| Crystal | Symmetry | System | Method | Result | experimental value |
|---|---|---|---|---|---|
| CaPdVO5 | P-1 | at 600 K | r2SCAN | lattice thermal conductivity along the a axis 1.8 W m-1 K-1; phonon thermal conductivity along b 1.6 W m-1 K-1; lattice thermal conductivity along the c axis 2.3 W m-1 K-1 | - |
| NaBrO3 | P213 | at 300 K | r2SCAN | κL 1.2 W m-1 K-1; isotopically pure κph 1.2 W m-1 K-1; lattice thermal conductivity at a grain size of 100 nm 1.1 W m-1 K-1; lattice contribution to the thermal diffusivity 0.56 mm²/s; isochoric volumetric heat capacity 2.21 MJ/(m³ K); heat-capacity-weighted anharmonic phonon linewidth as a percentage of frequency 5.2 | - |
| TlBiSe2 | R-3m | at 300 K | r2SCAN+rVV10 | lattice thermal conductivity along the a axis 1.2 W m-1 K-1; phonon thermal conductivity along b 1.2 W m-1 K-1; lattice thermal conductivity along the c axis 0.93 W m-1 K-1 | thermal conductivity 1.1 W/(m K) (300 K, less the electrons' part) |
| FeRhF6 | R-3 | at 300 K | r2SCAN+U | lattice thermal conductivity along the a axis 12 W m-1 K-1; phonon thermal conductivity along b 12 W m-1 K-1; lattice thermal conductivity along the c axis 17 W m-1 K-1 | - |
| BaLa2PdO5 | P4/mbm | at 600 K | r2SCAN | κL 1.5 W m-1 K-1; isotopically pure κph 1.5 W m-1 K-1; lattice thermal conductivity at a grain size of 100 nm 1.4 W m-1 K-1; lattice contribution to the thermal diffusivity 0.61 mm²/s; isochoric volumetric heat capacity 2.53 MJ/(m³ K); heat-capacity-weighted anharmonic phonon linewidth as a percentage of frequency 6.8 | - |
| BaSi(PO4)2 | C2/m | at 300 K | r2SCAN | lattice thermal conductivity along the a axis 4.7 W m-1 K-1; phonon thermal conductivity along b 8.0 W m-1 K-1; lattice thermal conductivity along the c axis 3.0 W m-1 K-1 | - |
| CuMg2GaS4 | I-42m | at 300 K | r2SCAN | lattice thermal conductivity along the a axis 6.8 W m-1 K-1; phonon thermal conductivity along b 6.8 W m-1 K-1; lattice thermal conductivity along the c axis 5.8 W m-1 K-1 | - |
| perovskite PrCrO3 | - | at 600 K | r2SCAN+U | κL 3.9 W m-1 K-1; isotopically pure κph 3.9 W m-1 K-1; lattice thermal conductivity at a grain size of 100 nm 2.8 W m-1 K-1; lattice contribution to the thermal diffusivity 1.2 mm²/s; isochoric volumetric heat capacity 3.30 MJ/(m³ K); heat-capacity-weighted anharmonic phonon linewidth as a percentage of frequency 3.8 | - |
| Sc3O2F5 | Pnma | at 300 K | r2SCAN | κL 4.4 W m-1 K-1; isotopically pure κph 4.5 W m-1 K-1; lattice thermal conductivity at a grain size of 100 nm 3.8 W m-1 K-1; lattice contribution to the thermal diffusivity 1.4 mm²/s; isochoric volumetric heat capacity 3.09 MJ/(m³ K); heat-capacity-weighted anharmonic phonon linewidth as a percentage of frequency 2.2 | - |
| K2PdCl4 | P4/mmm | at 300 K | r2SCAN+rVV10 | κL 0.96 W m-1 K-1; isotopically pure κph 0.97 W m-1 K-1; lattice thermal conductivity at a grain size of 100 nm 0.79 W m-1 K-1; lattice contribution to the thermal diffusivity 0.69 mm²/s; isochoric volumetric heat capacity 1.39 MJ/(m³ K); heat-capacity-weighted anharmonic phonon linewidth as a percentage of frequency 5.4 | - |
| LaYZn2As2O2 | P4mm | at 300 K | r2SCAN | κL 4.8 W m-1 K-1; isotopically pure κph 4.9 W m-1 K-1; lattice thermal conductivity at a grain size of 100 nm 3.5 W m-1 K-1; lattice contribution to the thermal diffusivity 2.3 mm²/s; isochoric volumetric heat capacity 2.06 MJ/(m³ K); heat-capacity-weighted anharmonic phonon linewidth as a percentage of frequency 2.2 | - |
| Sr5Sn2As6 | Pbam | at 300 K | r2SCAN+rVV10 | lattice thermal conductivity along the a axis 1.4 W m-1 K-1; phonon thermal conductivity along b 1.3 W m-1 K-1; lattice thermal conductivity along the c axis 2.9 W m-1 K-1 | - |